- YHf₂N₃ (#164): AM05+SOC calculated bandgap 0.00 eV
- Zr₃CN₂ (#164): r²SCAN mean density of states in a window of roughly ±0.2 eV centred on E_F 0.294 states/eV per atom, ħω_p (directional average) 7.136 eV, ħω_p,ab 7.213 eV, Drude plasma frequency for light polarized along c 6.978 eV, directionally averaged resistivity–mean free path product 8.933 10⁻¹⁶ Ω m², basal-plane resistivity scaling figure of merit (ρ_0λ) 8.786 10⁻¹⁶ Ω m²
- rhombohedral KNbO₃: SevenNet-0+D3(BJ) (machine-learned potential) atomic volume 13.3 Å³ per atom [measured: KNbO3 (P4mm): volume = 12.98 Å³/atom (diffraction)]
- CsYHgF₆ (#149), uniaxial [0001] strain of +1%: r²SCAN atomic volume 22.6 Å³ per atom
- Mg₃Zn₃S₂Se₂Te₂ (#1): DFT-LDA (remark: doubtful) harmonic average of the effective mass of holes over crystal directions 0.638 m_e
- CaSnWO₆ (#149): HSE (remark: without LO-TO splitting) highest phonon wavenumber at q = 0 (without LO–TO splitting) 803 1/cm
- ZrVRu₂ (#123): GGA-PBEsol isotropic aggregate V_P 5.931 km/s, speed of sound (shear waves, polycrystal) 2.979 km/s, Debye temperature Θ_D from the average sound velocity 403.1 K
- ScSbS (#129): SOGGA lowest q = 0 optical phonon frequency ν_opt (minus sign if imaginary) 48.76 1/cm